Calculated properties

r2SCAN+rVV10 predicts that monoclinic Cu2Ga2Te3Se (space group C2, no. 5) has a formation enthalpy of -0.4 eV/atom.
r2SCAN+U gives orthorhombic SrCr10O15 (space group Cmce, no. 64) a magnetic moment of 0.0 μB/atom.
r2SCAN+rVV10 predicts that tetragonal NiGa2 (space group I4/mmm, no. 139) has a magnetic moment of 0.0 μB/atom.
Experiment gives As2O3 (P21/c) a volume of 15.30 Å³/atom (diffraction). r2SCAN+rVV10 predicts that monoclinic As2O3 (space group P2_1, no. 4) has an atomic volume of 16 Å3/atom.
HSE06 predicts that triclinic ZnTaO3 (space group P-1, no. 2) has a calculated band gap of 2.7 eV.
AFQMC on cohesion (against r2SCAN) gives β-KSiH3 an AFQMC correction to the cohesive energy of 0.03 eV/atom.
HSE06 predicts that titanite-type CaAlSiO4F has a calculated band gap of 7.3 eV.
HSE06 predicts that tetragonal BaO2 (space group I4/mmm, no. 139) has a calculated min. direct gap of 3.84 eV and a calculated Eg^SOC of 3.83 eV.
HSE06 gives orthorhombic LiH2PO4 (space group Pna2_1, no. 33) a calculated band gap of 7.5 eV.
r2SCAN gives orthorhombic YNiO3 a formation enthalpy of -2.5 eV/atom.
r2SCAN+rVV10 predicts that monoclinic TaNi2Te3 (space group P2_1/m, no. 11) has an atomic volume of 23 Å3/atom.
r2SCAN+U predicts that SrV8O20 (space group P1) has a K0 of 67 GPa.
r2SCAN+rVV10 predicts that rhombohedral HgCdTe2 (space group R3m, no. 160) has a density of 6.80 g cm⁻³, an energy above the convex hull of competing phases of 4 meV per atom and a cohesive energy (E_coh) of 2.10 eV/atom.
r2SCAN gives trigonal CoV2F9(01-11) (space group P-3m1, no. 164) a surface energy σ of 0.3 J/m^2.
r2SCAN predicts that cubic AuBe(201) (space group P2_13, no. 198) has a work function of 5.0 eV.
r2SCAN gives cubic KB6 (space group Pm-3m, no. 221) a magnetic moment of 0.0 μB/atom.
HSEsol predicts that PbZrO4 (space group P2/c) has a formation enthalpy of -2.2 eV/atom.
r2SCAN gives orthorhombic Sm2Ir3Ge5(010) (space group Ibam, no. 72) a surface energy σ of 1.2 J/m^2.
r2SCANh predicts that PbGaO(BO3) (space group Pnma) has a formation enthalpy of -2.1 eV/atom.
r2SCAN+rVV10 gives monoclinic CsSnSbTe3 (space group P2_1/m, no. 11) a shear modulus of 12 GPa and an elastic modulus (E) of 30 GPa.
PBEsol+DMFT at 600 K with a fixed double counting, paramagnetic gives orthorhombic TiMoB2 (space group Pmc2_1, no. 26) (double counting: fixed, bands: pbesol, kelvin: 600) an energy gap from paramagnetic DMFT of 0.0 eV, a DFT+DMFT mass enhancement factor of 1.10, a Sommerfeld constant per formula unit calculated within DMFT of 1.9 mJ/(mol K²), a largest persistent on-site moment along one axis in the paramagnetic DMFT solution of 0.10 μB and a maximum root-mean-square z component of the instantaneous local moment in DMFT of 1.72 μB.
r2SCAN gives cubic Fe7Ir (space group Im-3m, no. 229) a largest site-resolved magnetic moment of 2.92 μB, a magnetic polarization J of 2.38 T, a spin polarization ratio at the Fermi energy (absolute value) of 66 % and a lowest energy among non-FM spin configurations, referenced to FM of 159 meV per magnetic atom.
a learned potential, Reuss's bound at 300 K, on a structure that the potential relaxed and DFT didn't predicts that CuGa2AsS2 (space group I-4m2) has a KR (300 K, MLIP) of 78.8 GPa.
r2SCAN gives the (001) surface of MnCo5Ga2 (space group I4/mmm) a surface energy σ of 2.2 J/m^2.